Simulation summary

WPbO4 [I4_1/amd]; r²SCAN; ΔE_f: -2.03 eV atom⁻¹; vs expt.: WPbO4 (I41/a): formation enthalpy = -1121 kJ/mol (298 K, Kubaschewski's thermochemical tables)